Calculated properties

Formula	Space group	System	Functional	Remark	Result	expt.
ZnIn₃PSe₄	P1, #1	-	r2SCAN meta-GGA	-	volume 27 Å³ per atom	-
lithium azide (LiN₃)	R-3m, #166	-	HSE06 hybrid DFT	-	volume 11 Å³ per atom	-
zhangpeishanite (BaFCl)	-	shear strain of +2.4% between the [001] and [110] directions	HSE06 hybrid DFT	without LO-TO splitting	highest zone-center phonon frequency 279 cm⁻¹	-
BeCdSe2	P-4m2	-	DFT (PBEsol)	-	mean lattice thermal conductivity at 300 K 10.49 W/(m K); lattice thermal conductivity across the c axis at 300 K 11.74 W/(m K); lattice thermal conductivity along the c axis at 300 K 7.989 W/(m K); mean lattice thermal conductivity at 300 K with a single isotope of each element 11.06 W/(m K)	-
Zn4SSe3	I-42m	-1% uniaxial strain along [001]	r2SCAN+rVV10+SOC	-	energy relative to the unstrained cell 0.346 meV/atom; uniaxial stress, positive in tension -0.506 GPa	-
CrNi₃S₄ (chromium nickel sulfide)	P-43m, #215	-	MACE-MPA-0 (machine-learned potential)	-	shear modulus (Hill average) 19.34 GPa; Young's modulus (Hill average) 52.13 GPa; elastic constant C11 105.3 GPa; elastic constant C12 32.84 GPa; elastic constant C44 12.35 GPa; Poisson's ratio (Hill average) 0.348	-
BeCdGe₂As₄	I-4, #82	under uniaxial strain of +1% in the [001] direction	DSH+SOC	-	calculated smallest direct gap 0.989 eV	-
Zr-Nb compound Zr₅Nb	C2/m, #12	-	r2SCAN meta-GGA	-	density 6.831 g/cm³; mean distance to the nearest neighbour 2.947 Å; lattice constant a 11.09 Å; lattice constant b 3.535 Å; lattice constant c 7.215 Å; β of the conventional cell 109.4 °	-
Ga₃PAs₂	I-4m2, #119	(001) biaxial strain, ε = -1.2%	GFN1-xTB (tight binding)	-	volume 23 Å³ per atom	-
Zr-Cr-Fe compound Zr₂CrFe₃	R-3m, #166	-	DFT-LDA	not the ground state; doubtful: it relaxed to a cell whose proportions differ from the given one's by over 8%	density of states within about 0.2 eV of the Fermi level 1.245 states/eV per atom; spin polarisation near the Fermi level -7.81 %; largest spin moment on one atom 0.125 μB	-
Zr₂Pt₂GaSb (zirconium platinum gallium antimonide)	I-42d, #122	external pressure of 2 GPa	SCAN0	-	calculated band gap 2.3 eV	-
Ca₃SbBr₃	Pm-3m, #221	-	DFT (PBEsol)	-	bulk modulus 33 GPa	-
La-Ce-Ir-Ga compound LaCeIr₂Ga₆	Amm2, #38	(001) biaxial strain, ε = +1%	MACE-MPA-0 (machine-learned potential)	-	energy relative to the unstrained cell 0.800 meV/atom; mean in-plane stress, positive in tension 0.621 GPa	-
La-Ir compound La₂Ir	P-3m1, #164	-	rev-vdW-DF2	-	lowest optical phonon at the zone centre (negative if imaginary) 81.77 cm⁻¹	-
AlB₂N₃	Imm2, #44	external pressure of 10 GPa	SG4	-	volume 7 Å³ per atom	-
NbMoS₃Se	P3m1, #156	under uniaxial strain of -1.5% in the [11-20] direction	SCAN+rVV10	-	density of states within about 0.2 eV of the Fermi level 0.464 states/eV per atom; energy relative to the unstrained cell 2.732 meV/atom; uniaxial stress, positive in tension -2.709 GPa	-
LaAlO3	P21/m	-	r2SCAN meta-GGA	-	shear modulus (Hill average) 61.23 GPa; Young's modulus (Hill average) 158.4 GPa; Poisson's ratio (Hill average) 0.293; longitudinal speed of sound in a polycrystal 6.428 km/s; transverse speed of sound in a polycrystal 3.477 km/s	-
V₃C₂ (vanadium carbide)	R-3c, #167	-	r2SCAN meta-GGA	-	resistivity from phonons at 300 K (in the basal plane) 93.06 μΩ cm; resistivity from phonons at 300 K (along c) 32.86 μΩ cm; electron-phonon coupling constant λ 0.758; electrons' mean free path at 300 K 2.042 nm	-
Pb₂TiSnO₆ (lead titanium tin oxide)	P4mm, #99	-	DFT (PBEsol)	doubtful	mean electron effective mass 0.77 electron masses	-
PtSi₄C₄Sn	P3m1, #156	(11-20) biaxial strain, ε = +1%	TM	-	density of states within about 0.2 eV of the Fermi level 0.168 states/eV per atom; energy relative to the unstrained cell 2.998 meV/atom; mean in-plane stress, positive in tension 3.988 GPa	-
NaCl-type sodium bromide	-	under uniaxial strain of +2% in the [110] direction, other dimensions fixed	r2SCAN meta-GGA	-	mean distance to the nearest neighbour 2.966 Å; shortest distance from Na to its first shell of neighbours 2.966 Å; longest distance from Na to its first shell of neighbours 2.996 Å	-
SrCaIr2Si2	P4mm	-	HSE06 hybrid DFT	-	volume 22 Å³ per atom	-
Ti-Fe compound TiFe	Cmmm, #65	at the lattice parameters of MnFe	MACE-MPA-0 (machine-learned potential)	-	lowest optical phonon at the zone centre (negative if imaginary) 112.9 cm⁻¹	-
ordered GaP₀.₄As₀.₂Sb₀.₄	I-4m2, #119	-	r2SCAN meta-GGA	-	lowest optical phonon at the zone centre (negative if imaginary) 50.05 cm⁻¹	-
ordered Sr₂As₀.₅P₀.₅	Cmcm, #63	-	r2SCAN meta-GGA	-	formation energy -1.0 eV per atom	-
Pt-Au-Cu compound Pt₂AuCu	P4/mmm, #123	-	MACE-MPA-0 (machine-learned potential)	-	shear modulus (Hill average) 47.88 GPa; Young's modulus (Hill average) 131.7 GPa; elastic constant C11 265.3 GPa; elastic constant C12 101.1 GPa; elastic constant C13 160.8 GPa; elastic constant C33 200.5 GPa	-
SiAsN	P2₁3, #198	-	rev-vdW-DF2	-	mean electron effective mass 0.28 electron masses	-
LaCoPoO₆	P312, #149	(0001) biaxial strain, ε = +1.5%	PET-MAD-S 1.6 (machine-learned potential)	-	energy relative to the unstrained cell 5.078 meV/atom; mean in-plane stress, positive in tension 3.994 GPa	-
CF₅NS₂	P-1, #2	-	r2SCAN+D3(BJ)	-	volume 15 Å³ per atom	volume = 15.72 Å³/atom (diffraction)
coesite (silica)	C2/c, #15	(100) biaxial strain, ε = -1.2%	DFT (PBEsol)	-	energy relative to the unstrained cell 2.103 meV/atom; mean in-plane stress, positive in tension -2.382 GPa	-
KCaBr3	Cmcm	-2.25% biaxial strain in the (001) plane	WC	-	volume 31 Å³ per atom	-
Bi₂Te₂O₇	C2/m, #12	under uniaxial strain of +1% in the [100] direction	DSH	-	calculated band gap 4.5 eV	-